Task: estimate the PBEsol result for a 2D sheet of Ge2CrWTe6.
Answer: average distance from each atom to its closest neighbor 2.601 Å, vertical distance between the top and bottom atoms 3.432 Å, a 6.802 Å, average nearest-neighbor distance around Cr (CN = 6) 2.724 Å and average nearest-neighbor distance around W (CN = 6) 2.752 Å

Q: What does PBEsol give for antimony substituting for lead (site 2 of 2) in Pb2ZrTiO6 (space group P4mm) (substitution level 1/6)?
A: The theoretical max. energy gap near E_F is 1.868 eV and the theoretical HOMO-LUMO energy gap ΔE_HL is 0.000 eV.

Q: What does PBE give for the (11-20) surface of NiCuAl3 (space group P3m1) (8.2 Å film)?
A: The average distance from each atom to its closest neighbor is 2.425 Å, the height difference between the highest and lowest nuclei in the film is 6.313 Å and the min. internuclear distance is 2.356 Å.

Task: estimate the PBE result for a neutral vacant lithium site (6-fold site) in Li3As (space group P6/mmm) (calculated in a cell of 32 atoms) (remark: doubtful: the moment doesn't fit the electron count, so bands are partly filled on this k-mesh).
Answer: net μ_spin per cell 0.525 μB and largest on-site spin moment 0.062 μB

Task: estimate the PBEsol result for tin substituting for silicon in fluorite-type CoSi2 (substitution level 1/16) (remark: doubtful: it includes the strain energy of another functional's geometry).
Answer: substitutional energy 1.7 eV

Q: What does HSE06@PBE give for a slab cut parallel to the (001) plane of ZnF2 (thickness of about 8 Å, with substitution of the outermost Zn by Mg)?
A: The IP is 9.1 eV.

Task: estimate the HSE06 result for V2WO8 (space group P2).
Answer: theoretical band gap 2.2 eV

Q: What does PBE give for bromine substituting for tellurium in 2H-WTe2 (space group P6_3/mmc) (substitution level 1/16) (remark: doubtful: it includes the strain energy of another functional's geometry)?
A: The substitutional energy is 0.3 eV.

As measured, undoped MgSiN2 (wurtzite-type superstructure, orthorhombic, Pna21) has a band gap of 5.6 eV (powder, X-ray absorption and emission spectroscopy).
Task: estimate the HSEsol result for antimony substituting for magnesium in chalcopyrite MgSiN2 (space group I-42d) (substitution level 1/10).
Answer: theoretical max. energy gap near E_F 1.804 eV, theoretical HOMO-LUMO energy gap ΔE_HL 0.448 eV, net μ_spin per cell 0.981 μB and largest on-site spin moment 0.283 μB

Task: estimate the PBE result for TiCo2Hg (space group Fm-3m).
Answer: average v_F 2.765 10⁵ m/s

Task: estimate the PBEsol result for a (100) film of TaWO4 (about 10 Å thick ({110} on the underlying tetragonal axes)).
Answer: work function Φ 4.3 eV

Task: estimate the r²SCAN+SOC result for Al2CTe (space group R3m) (remark: doubtful: it includes the strain energy of another functional's geometry).
Answer: ΔH_f -0.1 eV atom⁻¹

Q: What does LDA give for a neutral Ta vacancy in TaWCo3Cu (space group R3m) (24-atom cell, from the pure elements)?
A: The energy of formation is 3.7 eV.

Q: What does PBE give for a slab cut parallel to the (110) plane of AuIn (thickness of about 8 Å, with substitution of the outermost Au by Ag)?
A: The work function Φ is 4.2 eV.

Task: estimate the r2SCAN result for nitrogen substituting for oxygen (site 6 of 6) in W3MoO12 (space group P4) (N doping level: 8.33%).
Answer: theoretical max. energy gap near E_F 0.317 eV and theoretical HOMO-LUMO energy gap ΔE_HL 0.000 eV

In the lab, PbSe (Fm-3m) shows a volume of 28.71 Å³/atom (diffraction).
Task: estimate the LDA result for B1 PbSe.
Answer: atomic volume 27 Å³ per atom

Task: estimate the LAK result for the (010) surface of Pb3Cd2Se5 (space group C2/m) (d_slab = 12.0 Å) (remark: doubtful: it includes the strain energy of another functional's geometry).
Answer: surface energy 0.2 J/m^2

Q: What does HSE06@PBE give for Sn3Ge3N8 (space group Pm)?
A: The theoretical max. energy gap near E_F is 1.926 eV and the theoretical HOMO-LUMO energy gap ΔE_HL is 1.926 eV.

Q: What does PBEsol give for a neutral gallium antisite on the tin site in Ca2GaSn (space group Amm2) (calculated in a cell of 28 atoms)?
A: The electronic DOS in a window of about ±0.4 eV centered on the Fermi energy is 0.447 states/eV per atom.

Task: estimate the LDA result for a sheet of WSeTe (space group P-3m1) (4 layers).
Answer: IP 4.4 eV

Task: estimate the PBEsol result for FeNi2 (space group I4/mmm).
Answer: electronic DOS in a window of about ±0.4 eV centered on the Fermi energy 1.019 states/eV per atom, near-E_F spin polarization -40.35 %, G_Hill 97.68 GPa, aggregate Young's modulus Y (VRH) 253.8 GPa, c11 371.6 GPa and c12 69.40 GPa

Q: What does r2SCAN give for the (10-10) surface of ThRhGa (space group P-62m) (d_slab = 6.1 Å)?
A: The surface energy is 1.5 J/m^2.

Task: estimate the PBEsol result for a neutral Cu vacancy in PtNiCuAl3 (space group I4/mmm) (24-atom cell).
Answer: average outward breathing displacement of the defect's nearest neighbours -0.037 Å and maximum host-atom displacement Δr_max 0.086 Å

Task: estimate the PBE result for a neutral hafnium antisite on the tantalum site in HfTa3C4 (space group R-3m) (biaxial ε_∥ = +3% on (111), 32 atoms/cell).
Answer: electronic DOS in a window of about ±0.4 eV centered on the Fermi energy 0.309 states/eV per atom